Calculations on the hafnium gallium carbide Hf3GaC in Cmcm with r²SCAN yield a formation energy of -0.77 eV per atom.
With r2SCAN+rVV10, we obtain for the strontium tungsten oxide Sr7W4O19 in C2/m a formation energy of -3.01 eV per atom.
Calculations on Ti4Fe intermetallic in I4/m with r²SCAN yield a formation energy of -0.05 eV per atom.
Experiment gives BaH2 (Pnma) a formation enthalpy of -178.7 kJ/mol, or -0.6172 eV/atom (298.15 K, solution calorimetry of Ba and BaH2 in aqueous HCl). Calculations on cotunnite-type BaH2 with r²SCAN yield a formation energy of -0.64 eV per atom.
With r2SCAN+rVV10, we obtain for CrAu5 in Cmmm a formation energy of -0.05 eV per atom.
Calculations on Ca2SiSe4 in Pnma with HSE06 yield a formation energy of -1.49 eV per atom.
Calculations on the barium zirconium titanium oxide Ba4Zr3TiO12 in P4/mmm with r²SCAN yield a formation energy of -3.54 eV per atom.
Calculations on Mn3Cu5 intermetallic in Cmmm with r²SCAN yield a formation energy of -0.03 eV per atom.
Calculations on Sr2CaGe2N2 in P21/m with r²SCAN yield a formation energy of -0.83 eV per atom.
With r²SCAN, we obtain for AcAu3Ga2 intermetallic in Pnma a formation energy of -0.64 eV per atom.
In the lab, PbCO3 (Pnma) shows a formation enthalpy of -167.2 kcal/mol (cerussite). With HSE06, we obtain for cerussite (PbCO3) in Pnma a formation energy of -1.40 eV per atom.
Calculations on tetragonal spinel CoMn2O4 with HSE06 yield a formation energy of -1.84 eV per atom.
Calculations on InSiSe3 in R-3 with vdW-DF-cx yield a formation energy of -0.48 eV per atom.
With r²SCAN, we obtain for Sc4Al4O11 in P1 a formation energy of -3.39 eV per atom.
Calculations on the gadolinium magnesium scandium oxide GdMgScO4 in Pnma with r²SCAN yield a formation energy of -3.49 eV per atom.
With rev-vdW-DF2, we obtain for Ag2HgSI2 in Cmc21 a formation energy of -0.19 eV per atom.
Calculations on the actinium arsenide AcAs in Fm-3m with r²SCAN yield a formation energy of -1.78 eV per atom.
With r²SCAN, we obtain for Sc2V4O9 in P-3c1 a formation energy of -3.01 eV per atom.
Calculations on Ni8Ru intermetallic in I4/mmm with r2SCAN+rVV10 yield a formation energy of 0.04 eV per atom.
With r²SCAN, we obtain for Y5CuPb3 intermetallic in P63/mcm a formation energy of -0.65 eV per atom.
With r²SCAN, we obtain for YAl3Ge3 in P63mc a formation energy of -0.35 eV per atom.
When Cu3AsS4 (enargite, Pmn21) is measured, the formation enthalpy is -179 kJ/mol (298.15 K). With r2SCANh, we obtain for Cu3AsS4 in I-42m a formation energy of -0.31 eV per atom.
In the lab, SnS2 (hexagonal, P-3m1) shows a formation enthalpy of -153.6 kJ/mol (298.15 K). With r²SCAN, we obtain for the tin sulfide SnS2 in I-42d a formation energy of -0.41 eV per atom.
Calculations on Mg2B2O5 in P-1 with HSE06 yield a formation energy of -2.73 eV per atom.
Calculations on the holmium lead carbide Ho4PbC3 in P63/mmc with r²SCAN yield a formation energy of -0.44 eV per atom.
With r²SCAN, we obtain for Li4Ag4Cd3 intermetallic in Immm a formation energy of -0.18 eV per atom.
With r2SCAN+U, we obtain for Sr3Co2O6 in C2/c a formation energy of -2.29 eV per atom.
Calculations on the calcium lanthanum oxide CaLa2O4 in Cmce with HSE06 yield a formation energy of -3.21 eV per atom.
With r2SCAN+rVV10, we obtain for CaBi3O7 in Pnma a formation energy of -1.48 eV per atom.
Calculations on the zinc tantalum oxide ZnTaO3 in P-1 with HSEsol yield a formation energy of -2.30 eV per atom.
With r2SCAN+U, we obtain for W11MoO36 in Pmmm a formation energy of -2.13 eV per atom.
With r²SCAN, we obtain for the niobium telluride Nb3Te4 in P63/m a formation energy of -0.56 eV per atom.